DFT results

## ZrNH (F-43m), (110) surface, 5.3 Å film
HISS results
calculated band gap: 2.44 eV

## Si8C7Ge (F-43m, No. 216), neutral C-site vacancy (site 2 of 2), 64-atom host supercell, chemical potentials taken from the elemental phases
r2SCAN results
formation energy E_f: 5.17 eV

## Ca2CuF8 (100) surface (C2/m, No. 12), film 4.4 angstroms in thickness
HSE06 results
conduction band minimum below the vacuum level: 6.03 eV

## MoCr3Rh4 (100) surface (I4/mmm, No. 139), film 7.5 angstroms in thickness
LDA results
remark: not the ground state; doubtful
D(E) averaged from about 0.2 eV below to about 0.2 eV above EF: 1.268 states/eV per atom
largest local magnetic moment (spin contribution): 2.986 Bohr magnetons

## FeGe2, (100) thin film, approximately 9 Å thick, with Pb on the outermost Ge sites
HISS results
D(E) averaged from about 0.2 eV below to about 0.2 eV above EF: 0.319 states/eV per atom
near-EF spin polarization: -24.32 %
largest local magnetic moment (spin contribution): 2.700 Bohr magnetons

## TaWNi12Ga2 (I4/mmm, No. 139)
r2SCAN results
D(E) averaged from about 0.4 eV below to about 0.4 eV above EF: 0.532 states/eV per atom
mixing enthalpy with respect to P4/mmm WNi6Ga and P4/mmm TaNi6Ga: -3.284 meV atom⁻¹

## TaVAl (Imma, No. 74), neutral antisite vanadium on the Ta sublattice, 36-atom host supercell, chemical potentials taken from the elemental phases
MS-B86bl results
remark: doubtful: it includes the strain energy of another functional's geometry
formation energy E_f: 0.71 eV

## CsCl-type CoSi, vanadium substitutional on Co, on 1 of 16 sublattice sites
r2SCAN+rVV10 results
D(E) averaged from about 0.4 eV below to about 0.4 eV above EF: 0.265 states/eV per atom
near-EF spin polarization: -0.90 %
total spin magnetic moment of the cell: 11.81 Bohr magnetons
largest local magnetic moment (spin contribution): 0.953 Bohr magnetons

## In2Ga3As3Sb2 (100) surface (Imm2, No. 44), film 8.5 angstroms in thickness
r2SCAN results
mean nearest-neighbor separation: 2.523 angstrom
slab thickness between the outermost nuclei: 7.211 angstrom
shortest interatomic distance d_min: 2.425 angstrom

## Ir2NiGa (Fm-3m)
r2SCAN results
cell parameter a: 5.957 angstrom

## Sc3GeS2 (P-3m1, No. 164), Bi substitutional on Ge, on 1 of 4 sublattice sites
LDA results
D(E) averaged from about 0.4 eV below to about 0.4 eV above EF: 0.452 states/eV per atom

## chalcopyrite CdSnP2 (I-42d, No. 122), Co substitutional on Cd, on 1 of 8 sublattice sites
HSE06 results
calculated largest Eg near the Fermi energy: 1.211 eV
calculated gap between the highest occupied and lowest unoccupied levels: 1.211 eV
total spin magnetic moment of the cell: 3 Bohr magnetons
largest local magnetic moment (spin contribution): 2.527 Bohr magnetons
experiment: undoped CdSnP2 (I-42d): band gap 1.17 eV

## CaCoNiGe2 (I-4m2, No. 119), Fe substitutional on Co, on 1 of 5 sublattice sites
PET-OMat-S (machine-learned potential) results
substitution energy: 0.26 eV

## Y4Ga2N (001) surface (I4/mmm, No. 139), film 7.4 angstroms in thickness
PBEsol results
calculated band gap: 0.00 eV

## Mg2Si (P4/nmm, No. 129)
rSCAN results
remark: doubtful
D(E) averaged from about 0.4 eV below to about 0.4 eV above EF: 0.227 states/eV per atom

## SnGeTe2 (R3m), sheet, 1 layer
HSE06 results
remark: doubtful
conduction band minimum below the vacuum level: 4.26 eV

## La3Fe2Sn7 (P2/m), Ba substituting for La (next to 4 Fe and 10 Sn), 1 in 6
PBEsol results
substitution energy: 0.70 eV

## NaBaHgBi (F-43m), neutral Na-on-Hg antisite, 32-atom cell
HSE12s results
remark: doubtful
calculated largest Eg near the Fermi energy: 0.616 eV
total spin magnetic moment of the cell: 1 Bohr magnetons
largest local magnetic moment (spin contribution): 0.046 Bohr magnetons

## CoPdNi2 (P-6m2, No. 187)
r2SCAN+rVV10 results
D(E) averaged from about 0.4 eV below to about 0.4 eV above EF: 1.056 states/eV per atom
near-EF spin polarization: -68.16 %
largest local magnetic moment (spin contribution): 2.087 Bohr magnetons

## Pb4Sn3S4Se3 (Cm, No. 8), neutral S-site vacancy (site 4 of 4), 42-atom host supercell, chemical potentials taken from the elemental phases
PET-OMAD-S (machine-learned potential) results
formation energy E_f: 2.04 eV

## LaZrNi4Ga2 (P-6m2, No. 187)
PET-OMat-S (machine-learned potential) results
c44: 27.83 GPa
VRH Poisson's ratio: 0.337

## TiMo2TaS8 (P-6m2, No. 187)
GFN1-xTB (tight binding) results
remark: doubtful: it relaxed to a cell whose proportions differ from the given one's by over 8%
B0: 56 GPa

## Ga6AsP4Sb (P1, No. 1)
HSE06 results
cell volume per atom: 22.2 Å^3/atom

## CdZn3S3Te (Imm2, No. 44)
PET-OMat-S (machine-learned potential) results
B0: 55 GPa